Computed values

PBE+U gives PbSiCO (space group P3m1) a density of states within about 0.2 eV of the Fermi level of 0.441 states/eV per atom.
MS2 predicts that YAlN2 (space group R3m) has a mean electron effective mass of 0.24 electron masses.
DFT-PBEsol gives cubic K$_2$TeCl$_6$ (P = 4 GPa) a lattice constant a of 9.559 Å, a density of 3.183 g/cm³, a mean distance to the nearest neighbour of 2.692 Å, a shortest distance from Te to its first shell of neighbours of 2.495 Å, a longest distance from Te to its first shell of neighbours of 2.495 Å and a change in volume of -14.70 %. As measured, K2TeCl6 (K2PtCl6 type (J1_1), Fm-3m) at ambient pressure has a = 10.16 Å. As measured, K2TeCl6 (phase not stated) at ambient pressure has a density of 2.645 g/cm³.
DFT (LDA) gives hexagonal diamond Sn (space group P63/mmc) an elastic constant C44 of 19.73 GPa, a Poisson's ratio (Hill average) of 0.276, a Vickers hardness (empirical estimate) of 3.680 GPa, a longitudinal speed of sound in a polycrystal of 3.696 km/s, a transverse speed of sound in a polycrystal of 2.056 km/s and an elastic Debye temperature of 210.0 K. Measurements on Sn (I41/amd) find a Poisson's ratio of 0.36, a longitudinal speed of sound of 3380 m/s (293 K) and a transverse speed of sound of 1594 m/s (293 K). Measurements on Sn (body-centred tetragonal, I41/amd) find a Knoop hardness of 7 kgf/mm². Measurements on Sn (phase not stated) find a Debye temperature of 199 K (limit as T approaches 0 K).